With r2SCAN+rVV10, we obtain for cubic ZrIr3 (111) grown on cubic SiC2N4 (111) (remark: this method failed a lab check: work of separation) a work of separation (WoS) of 1.34 J/m^2.
Calculations on the 193Ir Mössbauer spectrum of TiNb2Ir [Ama2] with DFT (r2SCAN) yield a QS(Ir) of 0.52 mm/s, an electric field gradient Vzz at Ir of 3.39 ×10²¹ V/m² and a ηQ(Ir) of 0.04.
Calculations on the 193Ir Mössbauer spectrum of La3IrAl3Sn2 [P-62m] with DFT (r2SCAN) yield a QS(Ir) of 0.33 mm/s, an electric field gradient Vzz at Ir of 2.14 ×10²¹ V/m² and a ηQ(Ir) of 0.00.
With r2SCAN with spin–orbit coupling, we obtain for Ta6FeAs2 [P-62m] an anisotropy constant K of 0.61 MJ/m³ and a magnetic anisotropy ΔE of 0.56 meV per magnetic atom.
Calculations on Zr4IrAg [P4/mmm] with DFT (r2SCAN) yield an electric field gradient Vzz at Ir of -13.0 ×10²¹ V/m², a ηQ(Ir) of 0.00, an unsigned quadrupole coupling constant (QCC) of Ir of 256 MHz and a highest pure quadrupole resonance frequency of iridium of 128 MHz.
Calculations on Pd2AuSn4 [C2/m] with DFT (r2SCAN) yield an electric field gradient Vzz at Au of -11.4 ×10²¹ V/m² and a ηQ(Au) of 0.80.
Calculations on FeNi [I41/amd] with r2SCAN with spin–orbit coupling yield an orbital magnetic moment of iron with spins along c of 0.047 μB and an orbital contribution to the Fe magnetic moment with spins oriented along the a axis of 0.057 μB.
With HSE06 with spin–orbit coupling, we obtain for GaAl4Sb5 [Imm2] a Seebeck coefficient at zero doping and 600 K with 1/τ(E) ∝ DOS(E) of 221 μV/K.
Calculations on CrTiTaO6 [P-31c] with r2SCAN with spin–orbit coupling yield an anisotropy constant K of -0.048 MJ/m³ and a magnetic anisotropy ΔE of -0.028 meV per magnetic atom.
Calculations on Sr3Sm2UN6 [C2/m] with DFT (r2SCAN) (remark: 4f levels left out) yield a heat of formation with spin-orbit effects included of -1.476 eV atom⁻¹.
With revTPSS, we obtain for CoSb3 [Im-3] a cell parameter a of 8.988 angstrom. When it is measured, a = 9.034 Å (skutterudite, powder X-ray diffraction reference card).
Calculations on interstitial As in Ga4Sb3As [I-42m] with hybrid DFT (HSE06) yield a transition level (1+/1−) above Ev of 0.59 eV and a transition level (1+/1−) below Ec of 0.29 eV.
Calculations on SrSn3Se4 [Pm] with r2SCAN with spin–orbit coupling (remark: The undoped crystal's own electrons and holes change the coefficient by 10 μV/K or more up to 10¹⁸ per cm³ at 900 K, and the second set's often at heavier doping and lower temperature too. Those values hang on the gap, and on giving electrons and holes the same relaxation time. r2SCAN usually makes a gap too narrow. HSE06 gives these bands a gap of 0.83 eV) yield an intrinsic conductivity per unit relaxation time (σ/τ) along the best-conducting principal axis at T = 300 K of 2.6e-06 ×10¹⁸ per Ω m s and a second-largest eigenvalue of the σ/τ tensor at zero doping and 300 K of 2.2e-06 ×10¹⁸ per Ω m s.
With DFT (r2SCAN), we obtain for RuAuZn [P4/nmm] an electric field gradient Vzz at Ru of -0.55 ×10²¹ V/m², an unsigned quadrupole coupling constant (QCC) of Ru of 6.08 MHz, a highest pure quadrupole resonance frequency of ruthenium of 1.82 MHz, an electric field gradient Vzz at Au of 8.72 ×10²¹ V/m² and a ηQ(Au) of 0.00.
Calculations on MnGa [I41/amd] with r2SCAN with spin–orbit coupling yield an anisotropy constant K of -0.10 MJ/m³ and a magnetic anisotropy ΔE of -0.018 meV per magnetic atom. In experiments on MnGa (L1_0, P4/mmm), the magnetic anisotropy constant is 2.17 MJ/m³ (perpendicular anisotropy, highest reported value).
With r2SCAN with spin–orbit coupling, we obtain for Tl2TcCl6 [Fm-3m] an anisotropy constant K of 0.015 MJ/m³ and a magnetic anisotropy ΔE of 0.021 meV per magnetic atom.
With r2SCAN with spin–orbit coupling, we obtain for WSe2 [P-6m2] (remark: The undoped crystal's own electrons and holes change the coefficient by 10 μV/K or more up to 10¹⁸ per cm³ at 900 K, and the second set's often at heavier doping and lower temperature too. Those values hang on the gap, and on giving electrons and holes the same relaxation time. r2SCAN usually makes a gap too narrow. HSE06 gives these bands a gap of 1.46 eV) an intrinsic Seebeck coefficient along the c axis at 600 K of -709 μV/K and an intrinsic Seebeck coefficient along the c axis at 900 K of -500 μV/K.
With r2SCAN with spin–orbit coupling, we obtain for Co2NiAl [I-4m2] an anisotropy constant K of 1.22 MJ/m³, a magnetic anisotropy ΔE of 0.12 meV per magnetic atom, a μ₀H_a of 3.1 T, a magnetic hardness parameter of 1.26 and an upper limit of the energy product of 193 kJ/m³.
Calculations on RhPd2Pt8 [C2/m] with r2SCAN with spin–orbit coupling yield an orbital moment per Rh atom for M ∥ [0.14 0 1] of -0.003 μB, an orbital moment per Pd atom for M ∥ [0.14 0 1] of -0.007 μB, an orbital moment per Rh atom for M ∥ [1 0 −0.14] of 0.001 μB and an orbital moment per Pd atom for M ∥ [1 0 −0.14] of -0.005 μB.
Calculations on TlCaFe2Br8 [P1] with hybrid DFT (HSE06) yield a calculated minimum direct band gap of 1.55 eV and a calculated fundamental gap including spin–orbit effects of 1.52 eV.
With r2SCAN with spin–orbit coupling, we obtain for electrons in rhombohedral Sb2Te3 [R-3m] (remark: The undoped crystal's own electrons and holes change the coefficient by 10 μV/K or more up to 10¹⁸ per cm³ at 300 K, up to 10¹⁹ at 600 K and up to 10²⁰ at 900 K, and the second set's often at heavier doping and lower temperature too. Those values, of which some even have their sign reversed, hang on the gap, and on giving electrons and holes the same relaxation time. r2SCAN usually makes a gap too narrow. HSE06 gives these bands a gap of 0.04 eV) a largest ratio of power factor to scattering time at 300 K with a thermopower of at least 100 μV/K in magnitude of 6.0 ×10¹⁰ W/(m K² s).
Calculations on Ca2Pt2Ag [C2/c] with DFT (r2SCAN) yield an electric field gradient Vzz at Pt of -31.6 ×10²¹ V/m² and a ηQ(Pt) of 0.92.
With HSE06 with spin–orbit coupling, we obtain for ZrCuSiAs [P4/nmm] a thermoelectric power of the undoped crystal at 300 K of -6 μV/K.
Calculations on Ba2TeSe5 [Cm] with r2SCAN+rVV10 yield a root-mean-square displacement of barium atoms along a at 298 K of 0.120 angstrom, an rms vibrational amplitude of Ba in the b direction at 298 K of 0.138 angstrom, a √⟨u_c²⟩ of Ba at 298 K of 0.133 angstrom, a root-mean-square displacement of tellurium atoms along a at 298 K of 0.133 angstrom, an rms vibrational amplitude of Te in the b direction at 298 K of 0.112 angstrom and a √⟨u_c²⟩ of Te at 298 K of 0.120 angstrom.